Calculated properties

At the PBEsol level, half-Heusler CdLiSb shows a ΔEf of -0.37 eV per atom.

At the PBEsol level, ZnBeSi₂SbP₃ in P1 (remark: doubtful) shows an εs of 13.3.

At the PET-OMAD-S (machine-learned potential) level, PdNb₂Zr₂ in I4/mmm shows a VRH shear modulus G of 41.45 GPa, an isotropic Young's modulus in the Voigt–Reuss–Hill (VRH) scheme of 112.5 GPa, an elastic tensor component C11 of 185.0 GPa, an elastic tensor component C12 of 108.2 GPa, an elastic tensor component C13 of 103.4 GPa and an elastic tensor component C33 of 179.9 GPa.

According to optPBE-vdW, Ni₃Pt₆CoFe₂ in C2/m has an electronic density of states near the Fermi level (within about 0.4 eV) of 1.130 states/eV per atom, a spin polarisation of the electronic states near the Fermi level of -53.61 %, a largest atomic spin magnetic moment of 3.111 Bohr magnetons and a mixing enthalpy with respect to P4/mmm FePt₂Ni and P4/mmm CoPt₂Ni of 3.699 meV/atom.

According to r2SCAN, BiSrCsBr₆ in P312 has an atomic volume of 45.2 Å³ per atom.

According to vdW-DF2, AuLuSi in P6₃mc has an electronic density of states near the Fermi level (within about 0.2 eV) of 0.217 states/eV per atom.

At the r2SCAN level, Pb₄S₂SeTe in I4̄m2 (P = 1.5 GPa) shows a lattice parameter along the a axis of 6.142 Å, a lattice parameter c of 12.20 Å, a ρ_calc of 7.936 g/cc and a mean NN distance of 2.961 Å.

At the LDA level, gamma-indium monoselenide (-3% [11̄00] uniaxial strain) shows a calculated band gap of 0.36 eV. In experiments on unstrained InSe (R3m), the band gap is 1.26 eV (300 K, Photoluminescence).